crystal  symmetry  case  method  remark  highest phonon wavenumber at q = 0 (without LO–TO splitting) [cm-1]  expt.
Al3AuLa  #107  -  SevenNet-0 (machine-learned potential)  without LO-TO splitting  317  -
tungsten(VI) oxide  #129  ε_biax = -1.5% in the (001) plane  PBEsol  without LO-TO splitting  1088  -
AgAlO2  Pna21  -2.4% biaxial strain in the (010) plane  PBEsol  without LO-TO splitting  874  unstrained AgAlO2 (3-layer polytype, R-3m): highest zone-centre phonon = 711 cm⁻¹ (powder, Raman)
ordered Sn0.5Ge0.5O2  #65  ε_biax = +2% in the (001) plane  PET-OMat-S (machine-learned potential)  without LO-TO splitting  703  -
TiSTe  -  two-dimensional crystal, biaxial in-plane strain ε = +2%  SevenNet-l3i5 (machine-learned potential)  without LO-TO splitting  301  -
WTa5N6  #25  -  PET-OMAD-S (machine-learned potential)  without LO-TO splitting  580  -
HfTeF2  P4/mmm  +2% biaxial strain in the (001) plane, other dimensions held  PBEsol  without LO-TO splitting  358  -
cupric oxide  #131  -2% uniaxial strain parallel to [110]  PBE  without LO-TO splitting  516  unstrained CuO (monoclinic tenorite, C2/c): highest zone-centre phonon = 633.5 cm⁻¹ (powder, in situ Raman)
indium monotelluride  #194  ε_biax = -3.6% in the (0001) plane  PBEsol+D3(BJ)  without LO-TO splitting  228  -
PbTiO3  Amm2  +1.5% biaxial strain in the (001) plane  PBE  without LO-TO splitting  578  unstrained PbTiO3 (tetragonal perovskite, P4mm): highest zone-centre phonon = 626.8 cm⁻¹ (ceramic, 300 K, unpolarised Raman)
Hf6C5  #12  -  PET-OMat-S (machine-learned potential)  without LO-TO splitting  672  -
YAlO3  R-3c  -  PBE  without LO-TO splitting  739  -
PbWSe4  I41/a  -  r2SCAN+rVV10  without LO-TO splitting  303  -
Hf2LaKO6  #123  at a pressure of 6 GPa  PBEsol  without LO-TO splitting  824  -
Ga2In2NAs3  #160  -  PET-OMat-S (machine-learned potential)  without LO-TO splitting  468  -
ordered In0.5Ga0.5P0.5Sb0.5  #25  ε_biax = -1% in the (001) plane  CHGNet 0.3.0 (machine-learned potential)  doubtful: it relaxed to a cell whose proportions differ from the given one's by over 8%; without LO-TO splitting  217  -
Sn3SiS2Se6  P-3m1  -  PET-OMAD-S+D3(BJ) (machine-learned potential)  without LO-TO splitting  419  -
brucite MgH2O2  P-3m1  -  MACE-MPA-0+D3(BJ) (machine-learned potential)  without LO-TO splitting  3760  highest zone-centre phonon = 3650 cm⁻¹ (layered 1T brucite type, Raman spectroscopy)
wurtzite ZnS  P63mc  -  PBE  without LO-TO splitting  322  ZnS (F-43m): highest zone-centre phonon = 276.9 cm⁻¹ (inelastic neutron scattering at room temperature)
CdThSe3  #63  -  SevenNet-l3i5 (machine-learned potential)  without LO-TO splitting  207  -
RhSnSrO4  #107  -  MACE-MPA-0 (machine-learned potential)  without LO-TO splitting  601  -
IrTaSi2  #31  -  PET-MAD-S 1.6 (machine-learned potential)  without LO-TO splitting  381  -
rock-salt lead telluride  #225  -2.4% uniaxial strain parallel to [001]  PBEsol  without LO-TO splitting  69  unstrained PbTe (rock salt, Fm-3m): highest zone-centre phonon = 18 cm⁻¹ (5 K, optical spectroscopy)
cubic perovskite CaSnO3  Pm-3m  -  PBEsol  without LO-TO splitting  739  -